{"formula": "Ca4GaNbO8", "sg": "P21/c", "experimental value": "volume = 13.39 Å³/atom (298 K, diffraction)", "xc": "r²SCAN", "volume [Å³/atom]": 13.4}
{"formula": "Cu15Mg8NiO32", "sg": "C2/m", "xc": "r2SCAN+U", "remark": "the magnetic order is undecided", "largest atomic moment [μB]": 0.98, "magnetisation [T]": 0.02, "lead of parallel spins over the best other order [meV per magnetic atom]": 0.0}
{"formula": "La23CoAl72", "sg": "P-6m2", "xc": "r²SCAN", "formation energy [eV/atom]": -0.42}
{"formula": "Pd4Pt4Cd", "sg": "I4/mmm", "xc": "r²SCAN", "shear modulus [GPa]": 62, "Young's modulus [GPa]": 170}
{"formula": "LaGeBi", "sg": "Cmcm", "case": "(111) surface", "xc": "r²SCAN", "surface energy [J/m2]": 0.66}
{"formula": "(10-1)-oriented FeO surface", "sg": "C2/c", "xc": "r2SCAN+U", "adsorption energy of H2O on a metal or metalloid ion [eV]": -0.49, "adsorption energy of CO on a metal or metalloid ion [eV]": -0.41, "adsorption energy of CO on a metal or metalloid ion less that of H2O [eV]": 0.08}
{"formula": "LaGaTeO6", "sg": "P-31c", "xc": "DD-RSH-CAM with spin-orbit coupling", "calculated excess of the least direct gap over the band gap by DD-RSH-CAM [eV]": 0.06}
{"formula": "Fe3AlSi2", "sg": "P4/mmm", "case": "hydrogen at an interstitial site", "xc": "r²SCAN", "binding energy of one added H atom [eV]": -0.43, "volume that one added H atom takes up [Å³]": 2.3, "change of the cell's net moment with one H atom added [μB]": 0.00}